Computed values

| Crystal | Symmetry | Case | Theory | Remark | Result | experiment |
|---|---|---|---|---|---|---|
| Pb3SnSeTe3 | P4/mmm, no. 123 | +3% biaxial strain in the (001) plane | DFT-HSE06 | - | calculated smallest direct gap 0.366 eV | - |
| KAlSe2O8 | C2/m, no. 12 | - | DFT-HSE06 | - | calculated smallest direct gap 5.703 eV | - |
| ordered Mg0.2Zn0.8S | R-3m, no. 166 | - | DFT-PBEsol | doubtful: the gap is so narrow that the bands may be crossed or inverted | calculated smallest direct gap 0.364 eV | - |
| SiGe | Fmmm | at 2 GPa | DFT-HSE06 | - | calculated smallest direct gap 0.715 eV | - |
| CdAl4As4Te | R3m | - | DFT-HSE06 | - | calculated smallest direct gap 1.549 eV; hole mass (harmonic mean over directions) 0.370 m_e | - |
| SnGeSi | P-3m1 | - | DFT-HSE06 | doubtful | calculated smallest direct gap 0.272 eV | - |
| CdHgSe2 | Cm | - | PBEsol+D3 | doubtful: the gap is so narrow that the bands may be crossed or inverted | calculated smallest direct gap 0.144 eV | - |
| LaCO | C2/m | - | DD-RSH-CAM | - | calculated smallest direct gap 5.477 eV | - |
| BaIn2TeSe3 | C2 | -3% biaxial strain in the (100) plane | rVV10 | - | calculated smallest direct gap 1.608 eV | - |
| Ag3TaS2Te2 | C2 | on the lattice of Ag3BiS2Te2 | DFT-HSE06 | - | calculated smallest direct gap 1.577 eV | - |
| 2H-WSe2 | P63/mmc | +4.5% biaxial strain in the (0001) plane, other dimensions held | DFT-HSE06 | - | calculated smallest direct gap 1.425 eV | unstrained WSe2 (P63/mmc): smallest direct gap 1.62 eV (spectroscopic ellipsometry) |
| ordered Mg0.75Hg0.25Te | P-43m, no. 215 | - | r2SCANh | - | calculated smallest direct gap 2.040 eV | - |